Within r2SCAN+D3(BJ), C₁₂H₆Se₆ [C2/c] (at 6 GPa) is found to have an a-axis length of 21.64 Å, a b lattice parameter of 9.187 Å, a density ρ of 3.646 g/cm³, a mean NN distance of 1.352 Å, a shortest Se nearest-neighbour distance of 1.840 Å and a distance from Se to its farthest first-shell neighbor of 1.906 Å. In experiments on C12H6Se6 (C2/c), a = 24.64, b = 11.077, c = 5.64 Å (single crystal, 295.02 K, single-crystal X-ray diffraction, on the paper's own axes).
Within r2SCAN, hafnium zirconium nickel silicide (HfZr₂NiSi₄) [Pm] is found to have an a-axis length of 5.088 Å, a b lattice parameter of 3.746 Å, a length of lattice vector c of 7.075 Å, a density ρ of 6.641 g/cm³, a mean NN distance of 2.482 Å and a ∠(a, c) of the conventional cell of 99.42 degrees.
Within r2SCAN+rVV10, CSe₂ [Cmce] (at 3 GPa) is found to have an a-axis length of 5.957 Å, a b lattice parameter of 5.402 Å, a length of lattice vector c of 8.619 Å, a density ρ of 4.070 g/cm³, a mean NN distance of 1.692 Å and a shortest C nearest-neighbour distance of 1.692 Å.
Nb₂SiC [P6₃/mmc] (+2% biaxial strain in the (0001) plane) was studied in r2SCAN, where its a-axis length equals 3.292 Å, its length of lattice vector c equals 12.09 Å, its density ρ equals 6.613 g/cm³, its mean NN distance equals 2.338 Å, its shortest Si nearest-neighbour distance equals 2.651 Å and its distance from Si to its farthest first-shell neighbor equals 2.651 Å.
Within PBEsol, the La-Ga compound LaGa₂ [P6/mmm] is found to have an a-axis length of 4.296 Å, a length of lattice vector c of 4.368 Å, a density ρ of 6.622 g/cm³, a mean NN distance of 2.755 Å, a shortest Ga nearest-neighbour distance of 2.480 Å and a distance from Ga to its farthest first-shell neighbor of 2.480 Å. Experimentally, LaGa2 (P6/mmm) has a = 4.32, c = 4.427 Å (C32).
FrNa₂LiCu₂P₂ [C2/m] (at 2 GPa) was studied in PBEsol, where its a-axis length equals 9.243 Å, its b lattice parameter equals 5.382 Å, its length of lattice vector c equals 7.252 Å, its density ρ equals 4.607 g/cm³, its mean NN distance equals 2.596 Å and its shortest P nearest-neighbour distance equals 2.207 Å.
Within HSE06+D3, β-As₂Te₃ [R3̄m] (+0.75% biaxial strain in the (0001) plane) is found to have an a-axis length of 4.053 Å, a length of lattice vector c of 29.06 Å, a density ρ of 6.418 g/cm³, a mean NN distance of 2.842 Å, a shortest Te nearest-neighbour distance of 2.812 Å and a distance from Te to its farthest first-shell neighbor of 2.963 Å. Experiment gives unstrained As2Te3 (R-3m) a = 4.047, c = 29.492 Å (300 K, powder diffraction). Experiment gives unstrained As2Te3 (monoclinic, C2/m) a density of 6.25 g/cm³.
vanadium cobalt nickel silicide (VCoNi₂Si₈) [R3̄m] (at 6 GPa) was studied in r2SCAN, where its a-axis length equals 3.698 Å, its length of lattice vector c equals 39.12 Å, its density ρ equals 4.859 g/cm³, its mean NN distance equals 2.293 Å and its ⟨d⟩ from the V site to its 8 NNs equals 2.461 Å.
Within r2SCAN, Zn2HgTe3 [P1] is found to have an a-axis length of 4.366 Å, a b lattice parameter of 7.707 Å, a length of lattice vector c of 10.79 Å, a density ρ of 7.108 g/cm³, a mean NN distance of 2.678 Å and a shortest Hg nearest-neighbour distance of 2.762 Å.
Within r2SCAN, manganese zirconium oxide (MnZrO₃) [R3c] is found to have an a-axis length of 5.393 Å, a length of lattice vector c of 14.46 Å, a density ρ of 5.313 g/cm³, a mean NN distance of 2.062 Å, a shortest Mn nearest-neighbour distance of 2.101 Å and a distance from Mn to its farthest first-shell neighbor of 2.328 Å.
yttrium gallium selenide (Y₂Ga₂Se) [R3̄m] was studied in r2SCAN, where its a-axis length equals 4.110 Å, its length of lattice vector c equals 22.87 Å, its density ρ equals 5.902 g/cm³, its mean NN distance equals 2.749 Å, its shortest Ga nearest-neighbour distance equals 2.449 Å and its distance from Ga to its farthest first-shell neighbor equals 2.449 Å.
Within HSE06, silver indium gallium selenide (Ag₃InGa₂Se₆) [I4̄] is found to have an a-axis length of 6.071 Å, a length of lattice vector c of 34.07 Å, a density ρ of 5.563 g/cm³ and a mean NN distance of 2.501 Å.